Task: estimate the PET-MAD-S 1.6 (machine-learned potential) result for rhombohedral ordered Ba<sub>0.5</sub>Ca<sub>0.5</sub>FCl (space group R-3m).
Answer: average volume per atom 23.7 Å³/atom

Task: estimate the RPBE+D3 result for hexagonal Li3Sb (space group P63/mmc).
Answer: average volume per atom 19.0 Å³/atom
In the lab, it shows a volume of 19.88 Å³/atom (diffraction).

Q: What does MS2 give for a nanosheet of ordered TiSnS<sub>3.5</sub>Se<sub>0.5</sub> (remark: doubtful)?
A: The work function φ is 6.26 eV.

Task: estimate the MACE-MPA-0 (machine-learned potential) result for tetragonal calcium cadmium tin sulfide (CaCdSn<sub>6</sub>S<sub>8</sub>) (space group P-42m).
Answer: average volume per atom 32.5 Å³/atom